1. orthorhombic vanadium platinum silicide VPt2Si3 (Pmc21), +1.2% biaxial strain in the (001) plane: r2SCAN maximum first-shell Si–neighbour separation r_max 3.003 angstrom, relative change in the (001) interplanar spacing -0.718 %
2. trigonal titanium chromium telluride TiCrTe2 (P-3m1): PBE (remark: doubtful) net magnetic moment μ 0.98 μB per atom
3. SnZnSSe (R3m): MACE-MPA-0 (machine-learned potential) E_f -0.47 eV/atom
4. Li2TaNbO6 (R3), R3 order with 77% unlike pairs: MACE-MPA-0 (machine-learned potential) E_f -2.72 eV/atom
5. monoclinic lithium manganese nickel oxide Li4Mn3NiO8 (C2/m): PBE+U net magnetic moment μ 0.81 μB per atom
6. MgZn2O3 (Imm2): PBE0@PBE calculated band gap 3.88 eV [observed: MgZn2O3 (alloy, P63mc): band gap = 3.99 eV (film, optical transmission)]
7. simple cubic Se, at 4.5 GPa: r2SCAN (remark: doubtful: it includes the strain energy of another functional's geometry) ΔH relative to C2/m 9.80 meV atom⁻¹
8. gamma-P3N5 (Imm2), -3.6% uniaxial strain along [001], other dimensions held: PBEsol static k value 10.7 [observed: P3N5 (amorphous): static permittivity = 4.4 (film, 298 K, plasma-deposited, independent of frequency)]
9. trigonal tin zirconium selenide Sn4ZrSe10 (P-3m1): PBE calculated band gap 0.25 eV
10. Zn3Mn (Pm-3m): SevenNet-0 (machine-learned potential) (remark: not the ground state) arithmetic mean of the Voigt and Reuss shear moduli 18.81 GPa, isotropic Young's modulus in the Voigt–Reuss–Hill (VRH) scheme 51.93 GPa, elastic constant C11 89.80 GPa, elastic constant C12 63.53 GPa, elastic constant C44 23.93 GPa, Hill-averaged Poisson ratio 0.380
11. Cs2Ti4Cr2O13 (C2/m): r2SCAN maximum spin magnetic moment on a single atom 2.120 μB
12. trigonal HfSSe (P3m1), +4.5% shear strain between [0001] and [1-100]: GW (G₀W₀@LDA) calculated band gap 1.05 eV
13. monoclinic ordered Ta1.5Nb0.5O5 (Pm), +4.5% shear strain between [100] and [010]: PBE mh* (harmonic average over directions) 2.139 mₑ, energy relative to the unstrained structure 5.221 meV atom⁻¹, shearing stress 2.608 GPa
14. tetragonal tin zinc oxide SnZnO2 (P4mm): HSE06@PBE calculated band gap 2.19 eV
15. trigonal ordered In0.5Al0.5N (P3m1): PBEsol calculated direct gap Eg,dir 0.585 eV [observed: In0.5Al0.5N (alloy, wurtzite, P63mc): optical gap = 2.56 eV (film, sputtered on sapphire, degenerate n-type 10^20-10^21 cm-3, Burstein-Moss shifted)]
16. tetragonal BaTiO3 (P4mm), +2% biaxial strain in the (001) plane: rigid-ion Morse (force field) (remark: doubtful) mean atomic volume 13.1 Å^3/atom [observed: unstrained BaTiO3 (P4mm): volume = 12.85 Å³/atom (diffraction)]
17. tetragonal RuTl2 intermetallic (I41/amd): PET-OMat-S (machine-learned potential) (remark: without LO-TO splitting) top zone-centre optical mode 192 cm^-1
18. monoclinic ordered Ta0.5Nb0.5As0.25P0.75 (C2), -1% uniaxial strain along [100]: r2SCAN maximum first-shell P–neighbour separation r_max 2.571 angstrom, ⟨ε⊥⟩ 0.237 %
19. trigonal strontium zirconium titanium oxide Sr3ZrTi2O9 (P-3m1), +1.5% biaxial strain in the (11-20) plane: PBEsol cell parameter a 5.663 angstrom, lattice parameter c 7.001 angstrom, mass density 5.137 g/cc, mean nearest-neighbor separation 2.123 angstrom, shortest Sr–X distance (X in the first shell) 2.752 angstrom, maximum first-shell Sr–neighbour separation r_max 2.984 angstrom
20. tetragonal ordered Sc0.5Al0.5BN2 (P-42m): SevenNet-l3i5+D3(BJ) (machine-learned potential) minimum optical phonon frequency ω_min at the Γ point (imaginary modes negative) 211.6 cm^-1
21. trigonal ordered Ga0.5In0.5CuO2 (P-3m1): PBE (remark: without LO-TO splitting) top zone-centre optical mode 691 cm^-1
22. trigonal chromium silicide Cr2Si (P-3m1), -2.4% biaxial strain in the (11-20) plane: PBE (remark: doubtful) cell parameter a 4.029 angstrom, lattice parameter c 4.838 angstrom, mass density 6.316 g/cc, mean nearest-neighbor separation 2.401 angstrom, shortest Cr–X distance (X in the first shell) 2.392 angstrom, maximum first-shell Cr–neighbour separation r_max 2.943 angstrom
23. K2HfF6 (Fm-3m): PBE calculated band gap 7.02 eV
24. hexagonal ZrMn6Sn6 intermetallic (P6/mmm): PBE mean atomic volume 17.4 Å^3/atom